Simulation summary

r2SCAN predicts that W2B2O9 (Cmm2) has a ρ of 4.14 g/cc, an E_hull (compound itself excluded from the hull) of 66 meV/atom and an E_coh per atom of 6.48 eV per atom.
HSE06 predicts that Rb3PbF7 (Cm) has a computed bandgap of 5.0 eV.
PBE gives ThRuGa2 (Cmcm) a ρ of 9.98 g/cc, an E_hull (compound itself excluded from the hull) of 17 meV/atom, an E_coh per atom of 5.13 eV per atom and a density of states at the Fermi level of 0.54 per eV per atom.
r2SCAN, of the electrons alone, at long wavelengths gives AuLiS (Cmcm) a refractive index anisotropy (Δn) of 0.762 and a refractive index of 2.458.
r2SCAN+rVV10 gives RuAl2 (I4/mmm) a ρ of 6.29 g/cc, an E_coh per atom of 5.46 eV per atom and a density of states at the Fermi level of 0.034 per eV per atom. Experimentally, RuAl2 (Fddd) has a density of 6.206 g/cm³ (X-ray).
HSE06 predicts that Rb2GeF6 (P-3m1) has an atomic volume of 16 Å³ per atom. As measured, it has a volume of 15.61 Å³/atom (diffraction).
r2SCAN+rVV10 predicts that PtK2P (Cmcm) has a max. atomic moment of 0.14 μ_B, a μ_0M_s of 0.06 T, a Fermi-level spin polarization magnitude of 36 % and an energy gain of the FM state over the most stable alternative spin configuration of 27 meV per magnetic atom.
PBEsol predicts that Na2ZnBr4 (Pmn21) has a computed smallest direct band-gap energy Eg,dir of 3.55 eV.
r2SCAN+rVV10 predicts that NaCaNbS4 (Pnma) has a computed Kane energy at the minimum direct band gap of 0.04 eV.
HSE06 predicts that MgGa2SiN4 (I-42m) has an atomic volume of 11 Å³ per atom.
r2SCAN gives Hg3Mg3Ca2Sb (P6_3/mcm) a ρ of 6.05 g/cc, an E_coh per atom of 1.81 eV per atom and a density of states at the Fermi level of 0.531 per eV per atom.
r2SCAN+D4 gives NbTaNF7 (P2_1) an E_form of -3.0 eV per atom.